First-principles data

HfSnSe2Te2 in C2/m, No. 12 / HSE06 (remark: doubtful: it includes the strain energy of another functional's geometry) / E_f: -0.7 eV per atom
Li2CdSiS2Se2 in Cc, No. 9 / r2SCAN / a-axis lattice constant: 11.23 Å / b-axis length: 7.940 Å / c: 7.940 Å / mass density: 3.531 g/cc / mean NN distance: 2.296 Å / interaxial angle β in the conventional cell: 90.65 deg
Ag2CaSiSSe3 in Cm, No. 8 / PBEsol / mass density: 4.711 g/cc / mean NN distance: 2.344 Å / a-axis lattice constant: 9.000 Å / b-axis length: 8.656 Å / c: 6.704 Å / interaxial angle β in the conventional cell: 131.7 deg
Pb2MgSe3 in Immm, No. 71, ε_biax = +3% in the (001) plane / r2SCAN / atomic volume: 28 A^3/atom
SrCaSCl2 in P2/m, No. 10 / SOGGA11-X / theoretical band gap: 6.6 eV
Ti8Mn3Ag in P4/mmm, No. 123 / PBEsol / bulk elastic modulus: 144 GPa
B7N2P3As2 in R3m, No. 160 / PET-OMAD-S (machine-learned potential) / polycrystalline shear modulus in the Voigt-Reuss-Hill approximation: 112.4 GPa / Hill-averaged Young's modulus: 277.9 GPa / elastic stiffness constant C11: 291.4 GPa / elastic stiffness constant C12: 133.0 GPa / elastic stiffness constant C13: 70.50 GPa / elastic stiffness constant C33: 462.1 GPa
Rb3MnO4 in I-42m / PBEsol+SOC / highest spin moment of any atom: 1.578 μ_B / maximum absolute local orbital moment: 0.034 μ_B
Y4FeRuCo2 in Pm, No. 6, ε_biax = -0.75% in the (010) plane / PBEsol+DMFT / largest persistent d-electron local moment in the paramagnet: 0.948 μ_B / largest equal-time local magnetic moment of any d shell: 1.988 μ_B / mass enhancement m*/m: 1.693
cubic CaZrO3 in Pm-3m, No. 221 / PBEsol / atomic volume: 14 A^3/atom [observed: volume 12.99 Å³/atom (diffraction)]
TiCr2MnO8 in Cm, No. 8 / PBEsol / highest spin moment of any atom: 2.476 μ_B
Eu2Pd2Ag in C2/c, No. 15 / PBEsol / DOS near EF (about ±0.2 eV): 2.938 states/eV per atom / spin polarization around the Fermi energy: 89.27 % / polycrystalline shear modulus in the Voigt-Reuss-Hill approximation: 24.45 GPa / Hill-averaged Young's modulus: 65.77 GPa / highest spin moment of any atom: 6.764 μ_B / Poisson's ratio from the Hill-averaged bulk and shear moduli: 0.345
C6H7FO3 in P1, at 2 GPa / HSE06+BSE / binding energy of the lowest zero-momentum exciton: 2.217 eV / BSE refractive index at 589 nm: 1.695
Ta2W3Mo2 in R-3m, No. 166, ε_biax = -2% in the (0001) plane / HSE06 / DOS near EF (about ±0.2 eV): 0.249 states/eV per atom / strain energy per atom: 17.19 meV atom⁻¹ / direction-averaged in-plane stress σip (positive for tension): -8.421 GPa
Ni2CuAl3 in P3m1, No. 156 / PBEsol / E_f: -0.2 eV per atom
Rb2KAg3Sb2 in R-3m, No. 166, ε_biax = -2% in the (10-10) plane / r2SCAN / εzz (z normal to the (10-10) plane): 2.605 %
TlNa2Bi in Pmmn, No. 59 / vdW-DF-cx / E_f: -0.3 eV per atom
CsEuTe2 in P63/mmc, No. 194, +2.4% [0001] uniaxial strain, lateral dimensions fixed / v2-sregTM / DOS near EF (about ±0.2 eV): 1.115 states/eV per atom / spin polarization around the Fermi energy: 80.12 % / highest spin moment of any atom: 6.286 μ_B
CsBi2 in Fd-3m, No. 227 / r2SCAN / bulk elastic modulus: 31 GPa
MgMnF6 in P312, No. 149 / PBEsol / mass density: 3.629 g/cc / mean NN distance: 1.838 Å / a-axis lattice constant: 4.769 Å / c: 4.490 Å / Mg-site bond length averaged over the 6 nearest neighbours: 2.006 Å [observed: MgMnF6 (LiSbF6 type, R-3): density 3.39 g/cm³ (X-ray density)]
AgCoRhF6 in P312, No. 149 / r²SCANh / strong optical absorption onset E_onset at 10 μm⁻¹: 3.382 eV / reflectance at 589 nm: 8.026 % / refractive index at 589 nm: 1.791 / 589 nm extinction coefficient: 0.000 / refractive index at 193 nm: 1.724 / 193 nm extinction coefficient: 0.058
Sr2Ca2Sb2S in I4/mmm, +2.25% shear strain between [001] and [110] / PBEsol / theoretical direct gap Eg,dir: 1.011 eV
FeNb2S6 in Cm, No. 8, Cm ordering, 56% unlike pairs / rVV10 / net spin moment: 0.1 μ_B/atom
La8P4Se2S in C2/m, No. 12, [010] axis strained uniaxially by -2.4% / PBEsol / atomic volume: 27 A^3/atom